First-principles data

## Y3Ni2CuAl3, (10-10) film, about 12 Å thick (on the ordered crystal's own axes), with La for the outermost Y
LDA results
theoretical VBM–CBM gap: 0.00 eV

## intermetallic CaRuNiGa2 (I-4m2), (100) face, slab thickness = 8.3 Å
HSE06 results
theoretical VBM–CBM gap: 0.00 eV

## Ba5Bi2O2 (C2/m), (010) surface, 8.3 Å film
HISS results
theoretical VBM–CBM gap: 0.22 eV

## Ni5AsTe2 (I4/mmm)
r²SCAN+rVV10 results
theoretical VBM–CBM gap: 0.00 eV

## Ca5Ir3O12 (calcium iridium oxide) (P-62m)
r2SCAN results
theoretical VBM–CBM gap: 0.00 eV

## AuInTe2 (gold indium telluride) (P21), (100) face, slab thickness = 6.8 Å
HSE06 results
theoretical VBM–CBM gap: 1.57 eV

## intermetallic TaVFe (Imma)
HSE06 results
theoretical VBM–CBM gap: 0.00 eV

## Hf2NbIr9 (P-3m1)
PBEsol results
theoretical VBM–CBM gap: 0.00 eV

## SnGeSe4 (P21/m), 2D slab, 2 monolayers
HSE03 results
theoretical VBM–CBM gap: 0.66 eV

## KCaAs (potassium calcium arsenide) (P4/nmm), (100) face, slab thickness = 5.1 Å
PBEsol results
theoretical VBM–CBM gap: 0.70 eV

## Sr-åkermanite (MgSr2Si2O7)
LDA results
theoretical VBM–CBM gap: 4.44 eV
experimental value: optical gap = 7.0 eV (roughly, between 10 K and room temperature, from the excitation spectra of Eu²⁺)

## In2Te5 (indium telluride) (C2/m), 2D slab, 4 monolayers
HISS results
theoretical VBM–CBM gap: 1.47 eV

## intermetallic IrCuZnGa (I-4m2), (100) face, slab thickness = 3.8 Å
HSE12 results
theoretical VBM–CBM gap: 0.00 eV

## Ba2Cu3NiP8 (barium copper nickel phosphide) (P-4m2)
SOGGA results
theoretical VBM–CBM gap: 0.00 eV

## BaZnTiSe4 (barium zinc titanium selenide) (P4/nbm)
HSEsol+SOC results
theoretical VBM–CBM gap: 2.64 eV

## PdSe2 (Pa-3), (010) surface, 15.0 Å film
HSE06 results
theoretical VBM–CBM gap: 0.00 eV
experimental value: bulk PdSe2 (layered pentagonal, Pbca): band gap = 0.5 eV (optical transmission and reflection)